{"formula": "Mg2SSe", "sg": "P-4m2, No. 115", "case": "(001) plane strained biaxially by +2%", "xc": "MACE-MPA-0+D3(BJ) (machine-learned potential)", "average volume per atom [Å3/atom]": 24.6}
{"formula": "V2AgO4", "sg": "I4_1/amd, No. 141", "case": "ferromagnetic (110) planes stacked antiferromagnetically", "xc": "GGA-PBE", "average volume per atom [Å3/atom]": 11.7}
{"formula": "In4AlP5", "sg": "R3m, No. 160", "case": "-2% uniaxial deformation along [0001]", "xc": "GGA-PBEsol", "average volume per atom [Å3/atom]": 24.1}
{"formula": "Be3CdO4", "sg": "Pm", "case": "+1.5% biaxial strain in the (001) plane", "xc": "CHGNet 0.3.0 (machine-learned potential)", "average volume per atom [Å3/atom]": 9.9}
{"formula": "Ga2TeSe", "sg": "R3m, No. 160", "xc": "PBE+D3(BJ)", "average volume per atom [Å3/atom]": 27.2}
{"formula": "TaNbN2", "sg": "P321, No. 150", "case": "+1.5% uniaxial deformation along [1-100]", "xc": "GGA-PBEsol", "average volume per atom [Å3/atom]": 11.3}
{"formula": "rock-salt LiF", "case": "under 5 GPa pressure", "xc": "r²SCAN", "average volume per atom [Å3/atom]": 7.5, "measured": "LiF (Fm-3m) at ambient pressure: volume = 8.17 Å³/atom (diffraction)"}
{"formula": "IrCo2", "sg": "P-3m1, No. 164", "xc": "LDA", "remark": "not the ground state", "average volume per atom [Å3/atom]": 11.6}
{"formula": "YScN2", "sg": "P4/mmm", "xc": "WC", "average volume per atom [Å3/atom]": 12.9}
{"formula": "ScInN2", "sg": "I4_1/amd, No. 141", "xc": "PET-MAD-S 1.6+D3(BJ) (machine-learned potential)", "average volume per atom [Å3/atom]": 11.8}
{"formula": "B2NP", "sg": "P3m1, No. 156", "case": "-0.5% uniaxial deformation along [1-100]", "xc": "BLYP", "average volume per atom [Å3/atom]": 9.1}
{"formula": "Ge3Si3N8", "sg": "C2, No. 5", "case": "(001) plane strained biaxially by +1.6%", "xc": "GGA-PBEsol", "average volume per atom [Å3/atom]": 10.7}
{"formula": "Pd3Zn3Al2", "sg": "Pmm2, No. 25", "case": "under 6 GPa pressure", "xc": "PET-OMat-S (machine-learned potential)", "average volume per atom [Å3/atom]": 14.1}
{"formula": "HfSnO4", "sg": "P-4m2, No. 115", "case": "under 15 GPa pressure", "xc": "GGA-PBEsol", "average volume per atom [Å3/atom]": 10.5}
{"formula": "Al4Sb3As", "sg": "P-43m, No. 215", "xc": "GGA-PBE", "average volume per atom [Å3/atom]": 28.5}
{"formula": "Si2GeSn", "sg": "Pmm2, No. 25", "case": "+2% uniaxial deformation along [001]", "xc": "PET-OMAD-S (machine-learned potential)", "average volume per atom [Å3/atom]": 24.0}
{"formula": "rutile WO2", "xc": "GGA-PBEsol", "average volume per atom [Å3/atom]": 11.0, "measured": "WO2 (P21/c): volume = 11.09 Å³/atom (diffraction)"}
{"formula": "SrTiO3", "sg": "Amm2, No. 38", "xc": "PBE+SOC", "average volume per atom [Å3/atom]": 12.3, "measured": "SrTiO3 (Pm-3m): volume = 11.91 Å³/atom (diffraction)"}
{"formula": "AuCu3-type YTl3", "xc": "MACE-MPA-0 (machine-learned potential)", "average volume per atom [Å3/atom]": 27.3, "measured": "volume = 25.63 Å³/atom (diffraction)"}
{"formula": "Ba3Zr2S4Te3", "sg": "I4mm", "case": "at 4 GPa", "xc": "GGA-PBE", "average volume per atom [Å3/atom]": 29.6}
{"formula": "CoZnO3", "sg": "R-3, No. 148", "case": "+1% uniaxial deformation along [0001]", "xc": "GGA-PBEsol", "average volume per atom [Å3/atom]": 9.4}
{"formula": "B3 AlAs", "xc": "GFN1-xTB (tight binding)", "average volume per atom [Å3/atom]": 21.7, "measured": "volume = 22.67 Å³/atom (diffraction)"}
{"formula": "Sc2AlBiO6", "sg": "R3", "case": "R3 order with 100% unlike pairs", "xc": "MACE-MPA-0+D3(BJ) (machine-learned potential)", "average volume per atom [Å3/atom]": 12.0}
{"formula": "AgSbV2O6", "sg": "R3, No. 146", "xc": "GGA-PBE", "average volume per atom [Å3/atom]": 13.2}
{"formula": "TiO2", "sg": "P6_222, No. 180", "xc": "PET-OMat-S (machine-learned potential)", "average volume per atom [Å3/atom]": 20.2, "measured": "TiO2 (P42/mnm): volume = 10.38 Å³/atom (diffraction)"}
{"formula": "SrLa2P2Cl2", "sg": "Cc", "case": "-0.5% biaxial strain in the (001) plane", "xc": "GGA-PBEsol", "average volume per atom [Å3/atom]": 25.4}
{"formula": "GaAlP2", "sg": "P-4m2, No. 115", "xc": "MACE-MPA-0 (machine-learned potential)", "average volume per atom [Å3/atom]": 20.8}
{"formula": "WTeO6", "sg": "P4mm, No. 99", "xc": "GGA-PBEsol", "average volume per atom [Å3/atom]": 13.5}
{"formula": "In2S2Se", "sg": "Cc, No. 9", "case": "(001) plane strained biaxially by -1.5%", "xc": "PET-MAD-S 1.6 (machine-learned potential)", "average volume per atom [Å3/atom]": 23.0}
{"formula": "LiInC12", "sg": "P6/mmm, No. 191", "xc": "MACE-MPA-0 (machine-learned potential)", "remark": "doubtful: it relaxed to a cell whose proportions differ from the given one's by over 8%", "average volume per atom [Å3/atom]": 11.2}
{"formula": "Ba2ZrTiO6", "sg": "P4/mmm, No. 123", "case": "(100) plane strained biaxially by -1%", "xc": "PET-OMat-S+D3(BJ) (machine-learned potential)", "average volume per atom [Å3/atom]": 13.7}
{"formula": "Hf3Ge3N8", "sg": "R3, No. 146", "xc": "GGA-PBEsol", "average volume per atom [Å3/atom]": 12.3}